First-principles data

formula  space group  case  theory  remark  result  lab value
B3As2Sb  P3m1  -  LDA  -  V/N 15 Å³ per atom  -
Au<sub>2</sub>Pb<sub>2</sub>BiSb  P-4m2  -  SCAN+rVV10  -  alloy formation enthalpy from the F-43m parent compounds AuPbSb and AuPbBi -2.643 meV/atom  -
LuGeNO<sub>2</sub>  Imma  -  PBEsol  -  harmonic mean of the directional hole effective masses 0.683 m_e  -
Zn<sub>3</sub>CdS<sub>2</sub>Se<sub>2</sub>  Cm  -  vdW-DF2  -  longitudinal wave speed c<sub>L</sub> in a polycrystal 4.190 km/s; polycrystalline transverse sound velocity 2.205 km/s; Debye temperature Θ<sub>D</sub> from the average sound velocity 250.4 K  -
orthorhombic InS  Pnnm  -  vdW-DF3-opt2  -  calculated VBM–CBM gap 0.7 eV  band gap = 2.07 eV (orthorhombic, 4.2 K)
Ba<sub>2</sub>SrAl<sub>2</sub>As<sub>4</sub>  C2/m  -  PET-OMAD-S (machine-learned potential)  -  ΔE<sub>f</sub> -0.9 eV per atom  -
LaAuSO2  P21  -1.2% biaxial strain in the (001) plane  r2SCAN  -  strain-induced change in total energy 1.706 meV/atom; mean biaxial stress (tension positive) -1.131 GPa  -
SrTiSi2O7  Cmcm  -0.75% uniaxial strain along [001]  rigid-ion Morse (force field)  -  V/N 12 Å³ per atom  -
Cr<sub>3</sub>Ge  Pm-3n  -  LDA  -  electronic DOS in a window of about ±0.2 eV centered on the Fermi energy 0.706 states/eV per atom  -
Al<sub>3</sub>GaC<sub>2</sub>O<sub>2</sub>  Fmm2  -  HSE06  -  largest normal-mode wavenumber at the simulation cell's Brillouin-zone center 826.9 cm⁻¹; alloy formation enthalpy from the P-4m2 parent compounds Al<sub>2</sub>CO and Ga<sub>2</sub>CO -13.03 meV/atom  -
WTiS<sub>2</sub>Se<sub>2</sub>  P-6m2  -  SCAN  -  electronic DOS in a window of about ±0.2 eV centered on the Fermi energy 0.146 states/eV per atom  -
CaCd<sub>2</sub>ZnS<sub>4</sub>  R3m  -  LDA  -  wavenumber of the lowest-lying optical phonon at the Brillouin zone centre (negative if imaginary) 17.98 cm⁻¹  -
stannite Cu<sub>2</sub>ZnGeSe<sub>4</sub>  I-42m  -  r2SCAN  -  V/N 22 Å³ per atom  volume = 21.73 Å³/atom (diffraction)
chalcopyrite ZnSiP2  I-42d  -  rMS-RPBEl  -  V/N 19 Å³ per atom  -
Mn<sub>2</sub>CoGe  F-43m  [110]–[001] shear strain: +4.5%  HSE06  doubtful: the run may have ended in a false, metastable or unconverged electronic or spin state; without LO-TO splitting  highest optical phonon frequency at Γ 282 cm⁻¹  -
CoNi<sub>5</sub>  P4/mmm  -  r2SCAN+SOC  -  calculated VBM–CBM gap 0.0 eV  -
NiAl<sub>2</sub>  Immm  -  LDA  -  electronic DOS in a window of about ±0.4 eV centered on the Fermi energy 0.332 states/eV per atom; largest normal-mode wavenumber at the simulation cell's Brillouin-zone center 428.6 cm⁻¹  -
Ga3BSb4  P-4m2  -  HSE06  -  calculated E<sub>g</sub>^dir 0.451 eV  -
L12 PtPd<sub>3</sub>  -  under biaxial strain of -3% in the (001) plane  EAM (force field)  -  strain-induced change in total energy 17.68 meV/atom; mean biaxial stress (tension positive) -6.641 GPa  -
SnGeSi  P-3m1  +4.5% biaxial strain in the (0001) plane, other dimensions held  PBEsol  -  electronic DOS in a window of about ±0.2 eV centered on the Fermi energy 0.069 states/eV per atom; strain-induced change in total energy 43.27 meV/atom; mean biaxial stress (tension positive) 5.569 GPa  -
Rb<sub>3</sub>BAs<sub>2</sub>  C2/c  -  MS0  -  V/N 36 Å³ per atom  volume = 34.62 Å³/atom (diffraction)
Mg<sub>5</sub>HgO<sub>6</sub>  Amm2  -  BLYP+D3(BJ)  -  calculated VBM–CBM gap 0.5 eV  -
Hf4CuZn  P4/mmm  -  HSE06  -  ΔE<sub>f</sub> -0.2 eV per atom  -
InScO3  R3c  -  WC  -  calculated VBM–CBM gap 2.8 eV  -
NiCu4  I4/m  -1.2% biaxial strain in the (001) plane  PBEsol  without LO-TO splitting  highest optical phonon frequency at Γ 257 cm⁻¹  -
Cs<sub>2</sub>LiAg<sub>3</sub>F<sub>6</sub>  C2  -  HISS  -  calculated VBM–CBM gap 4.1 eV  -
ZnPbP<sub>2</sub>  I-42d  -  SevenNet-l3i5+D3(BJ) (machine-learned potential)  -  bulk modulus B<sub>0</sub> 55 GPa  -
RuPt<sub>5</sub>Al<sub>6</sub>  C2/m  -  MACE-MPA-0 (machine-learned potential)  -  ΔE<sub>f</sub> -0.9 eV per atom  -
V<sub>2</sub>CdCl<sub>6</sub>  C2/m  -  LDA  not the ground state  highest spin magnetic moment among all atomic sites 2.580 Bohr magnetons  -
ScInAl2N4  C2/m  -  PET-OMat-S+D3(BJ) (machine-learned potential)  -  shear modulus (VRH average) 145.6 GPa; Young's modulus E in the Hill approximation 358.4 GPa; isotropic Poisson ratio (VRH) 0.231; longitudinal wave speed c<sub>L</sub> in a polycrystal 8.638 km/s; polycrystalline transverse sound velocity 5.111 km/s; Debye temperature Θ<sub>D</sub> from the average sound velocity 781.2 K  -
HfTiNS  P6<sub>3</sub>mc  -  MACE-MPA-0 (machine-learned potential)  -  V/N 13 Å³ per atom  -
PtV<sub>2</sub>S<sub>4</sub>Se<sub>2</sub>  C2/m  -  rVV10  -  wavenumber of the lowest-lying optical phonon at the Brillouin zone centre (negative if imaginary) 70.75 cm⁻¹  -